{"compound": "PtN2O2", "space_group": "No. 166", "system": "ε_biax = +3% in the (0001) plane", "method": "HSE06+D3", "calculated minimum direct band gap [eV]": 3.653, "E_strain [meV atom⁻¹]": 19.79, "mean in-plane stress (negative in compression) [GPa]": 7.723}
{"compound": "KLiAl2Si2", "space_group": "No. 99", "method": "r2SCAN", "formation energy [eV per atom]": -0.15}
{"compound": "AuRhCuZn", "space_group": "F-43m", "method": "SCAN+rVV10", "remark": "doubtful: it includes the strain energy of another functional's geometry", "formation energy [eV per atom]": -0.22}
{"compound": "Mg3HfZr5", "space_group": "Cm", "method": "LDA", "remark": "doubtful: it includes the strain energy of another functional's geometry", "mixing energy relative to MgZr2 and MgHf2 in the R-3m structure [meV atom⁻¹]": 1.803}
{"compound": "AgScIrPt", "space_group": "No. 216", "method": "HSE06", "V/N [Å³ per atom]": 16.4}
{"compound": "Pb3CdSe4", "space_group": "No. 166", "method": "r2SCAN", "calculated minimum direct band gap [eV]": 0.805}
{"compound": "Nb2W", "space_group": "No. 139", "method": "PET-OMAD-S (machine-learned potential)", "formation energy [eV per atom]": -0.03}
{"compound": "NbMo", "space_group": "No. 35", "method": "PBEsol", "electrical resistivity at 300 K [μΩ-cm]": 6.4}
{"compound": "ScNiGe", "space_group": "No. 186", "system": "with the lattice vectors of ScNiSn", "method": "WC", "calculated Eg [eV]": 0.00}
{"compound": "Cr3Si", "space_group": "No. 223", "system": "ε_biax = -1.2% in the (001) plane", "method": "PBEsol", "V/N [Å³ per atom]": 10.9, "measured": "unstrained Cr3Si (Pm-3n): volume = 11.81 Å³/atom (diffraction)"}
{"compound": "Al4NPAs2", "space_group": "P-42m", "system": "+1% biaxial strain in the (001) plane", "method": "r2SCAN", "E_strain [meV atom⁻¹]": 1.775, "mean in-plane stress (negative in compression) [GPa]": 1.526}
{"compound": "Zn5SSe4", "space_group": "No. 160", "method": "PBEsol+D3(BJ)", "calculated Eg [eV]": 1.38, "measured": "ZnS0.2Se0.8 (P63mc): band gap = 2.84 eV (nanostructure, UV-vis absorption edge)"}